## L12 MnNi$_{3}$ in Pm-3m, no. 221
r2SCAN meta-GGA results
remark: without LO-TO splitting
highest phonon wavenumber at q = 0 (without LO–TO splitting): 299 cm⁻¹

## Zr$_{2}$Se (zirconium selenide) in P6$_{3}$/mmc, no. 194
DFT (PBEsol) results
remark: without LO-TO splitting
highest phonon wavenumber at q = 0 (without LO–TO splitting): 248 cm⁻¹

## monoclinic KRbIn2As2O in Cm
DFT (PBEsol) results
remark: without LO-TO splitting
highest phonon wavenumber at q = 0 (without LO–TO splitting): 563 cm⁻¹

## SrCuPb intermetallic in I4$_{1}$md, no. 109, constrained to the SrCuGe lattice
PET-MAD-S 1.6 (machine-learned potential) results
remark: without LO-TO splitting
highest phonon wavenumber at q = 0 (without LO–TO splitting): 257 cm⁻¹

## YAl$_{2}$B$_{2}$N$_{5}$ in Imm2, no. 44
PET-OMat-S (machine-learned potential) results
remark: without LO-TO splitting
highest phonon wavenumber at q = 0 (without LO–TO splitting): 909 cm⁻¹

## HfPt$_{2}$Ga intermetallic in P6$_{3}$/mmc, no. 194, (11-20) plane strained biaxially by -0.75%
PET-OMAD-S (machine-learned potential) results
remark: without LO-TO splitting
highest phonon wavenumber at q = 0 (without LO–TO splitting): 223 cm⁻¹

## BaAu$_{2}$Te$_{2}$ (barium gold telluride) in I4/mmm, no. 139
DFT (PBEsol) results
remark: without LO-TO splitting
highest phonon wavenumber at q = 0 (without LO–TO splitting): 131 cm⁻¹

## lithium hexafluorotitanate in P-31m, no. 162
SevenNet-0 (machine-learned potential) results
remark: without LO-TO splitting
highest phonon wavenumber at q = 0 (without LO–TO splitting): 562 cm⁻¹

## CdAt2 in R-3m, at 1 GPa
r²SCAN+D3(BJ) results
remark: without LO-TO splitting
highest phonon wavenumber at q = 0 (without LO–TO splitting): 125 cm⁻¹

## Ba2N2F in C2/c, -1% biaxial strain in the (001) plane
PET-MAD-S 1.6 (machine-learned potential) results
remark: without LO-TO splitting
highest phonon wavenumber at q = 0 (without LO–TO splitting): 1323 cm⁻¹

## delafossite copper gallium oxide in R-3m, no. 166, (10-10) plane strained biaxially by -0.5%
DFT (PBEsol) results
remark: without LO-TO splitting
highest phonon wavenumber at q = 0 (without LO–TO splitting): 716 cm⁻¹
observed: unstrained CuGaO2 (rhombohedral delafossite, R-3m): highest zone-centre phonon 729 cm⁻¹ (Raman spectroscopy)

## OsAgO$_{4}$ (osmium silver oxide) in I-4, no. 82
DFT (PBEsol) results
remark: without LO-TO splitting
highest phonon wavenumber at q = 0 (without LO–TO splitting): 874 cm⁻¹

## BeZn$_{2}$STe$_{2}$ in P6$_{3}$mc, no. 186, (11-20) plane strained biaxially by +1.5%
PET-OMAD-S (machine-learned potential) results
remark: without LO-TO splitting
highest phonon wavenumber at q = 0 (without LO–TO splitting): 552 cm⁻¹

## cesium hexachlorotitanate in P-3m1, no. 164
DFT (PBEsol) results
remark: without LO-TO splitting
highest phonon wavenumber at q = 0 (without LO–TO splitting): 318 cm⁻¹

## MgFePt$_{2}$ intermetallic in P4/mmm, no. 123, biaxially strained by +1% in the (001) plane, cell otherwise fixed
HSE06 hybrid DFT results
remark: without LO-TO splitting
highest phonon wavenumber at q = 0 (without LO–TO splitting): 290 cm⁻¹

## Cd$_{3}$ZnS$_{2}$Te$_{2}$ in P3m1, no. 156
DFT (PBEsol) results
remark: without LO-TO splitting
highest phonon wavenumber at q = 0 (without LO–TO splitting): 303 cm⁻¹

## A15 Mo$_{3}$Ga
DFT (PBEsol) results
remark: without LO-TO splitting
highest phonon wavenumber at q = 0 (without LO–TO splitting): 295 cm⁻¹

## TiPtAu$_{2}$ intermetallic in Cmcm, no. 63
DFT (PBEsol) results
remark: without LO-TO splitting
highest phonon wavenumber at q = 0 (without LO–TO splitting): 222 cm⁻¹

## Ti$_{4}$AuC$_{2}$S in P-6m2, no. 187
MACE-MPA-0 (machine-learned potential) results
remark: without LO-TO splitting
highest phonon wavenumber at q = 0 (without LO–TO splitting): 470 cm⁻¹

## K$_{2}$ThSnS$_{4}$ (potassium thorium tin sulfide) in P2/m, no. 10
HSE06 hybrid DFT results
remark: without LO-TO splitting
highest phonon wavenumber at q = 0 (without LO–TO splitting): 292 cm⁻¹

## mercury(I) fluoride in I4/mmm, no. 139, at a pressure of 4 GPa
HSE06+D3 results
remark: without LO-TO splitting
highest phonon wavenumber at q = 0 (without LO–TO splitting): 342 cm⁻¹

## CuAl2-type Ta2Ni in I4/mcm
AM05 results
remark: without LO-TO splitting
highest phonon wavenumber at q = 0 (without LO–TO splitting): 373 cm⁻¹

## TaCoGe (tantalum cobalt germanide) in P4/nmm, no. 129
DFT (PBEsol) results
remark: without LO-TO splitting
highest phonon wavenumber at q = 0 (without LO–TO splitting): 322 cm⁻¹

## Y$_{2}$ZnCo$_{3}$ intermetallic in R-3m, no. 166
PET-OMat-S (machine-learned potential) results
remark: without LO-TO splitting
highest phonon wavenumber at q = 0 (without LO–TO splitting): 253 cm⁻¹

## MgTiCu$_{2}$ intermetallic in P4/mmm, no. 123
DFT (PBEsol) results
remark: without LO-TO splitting
highest phonon wavenumber at q = 0 (without LO–TO splitting): 279 cm⁻¹

## titanium monoxide in P-62m, no. 189
GFN1-xTB (tight binding) results
remark: without LO-TO splitting
highest phonon wavenumber at q = 0 (without LO–TO splitting): 478 cm⁻¹

## SSe4Sr6Te in C2/m, on the lattice of Ba6STeSe4
DFT (PBEsol) results
remark: without LO-TO splitting
highest phonon wavenumber at q = 0 (without LO–TO splitting): 157 cm⁻¹

## palladium monogermanide in P2$_{1}$3, no. 198, at a pressure of 5 GPa
optB88-vdW results
remark: without LO-TO splitting
highest phonon wavenumber at q = 0 (without LO–TO splitting): 179 cm⁻¹

## SOCl2 in P21/m
HSE06+D3(BJ) results
remark: without LO-TO splitting
highest phonon wavenumber at q = 0 (without LO–TO splitting): 1273 cm⁻¹

## CsTlO$_{2}$ (cesium thallium oxide) in R3m, no. 160
PET-OMAD-S (machine-learned potential) results
remark: without LO-TO splitting
highest phonon wavenumber at q = 0 (without LO–TO splitting): 399 cm⁻¹

## YPd intermetallic in Cmcm, no. 63, +1.2% axial strain in the [010] direction
r2SCAN meta-GGA results
remark: without LO-TO splitting
highest phonon wavenumber at q = 0 (without LO–TO splitting): 164 cm⁻¹

## CaIrGe3 in I4mm
DFT (PBEsol) results
remark: without LO-TO splitting
highest phonon wavenumber at q = 0 (without LO–TO splitting): 255 cm⁻¹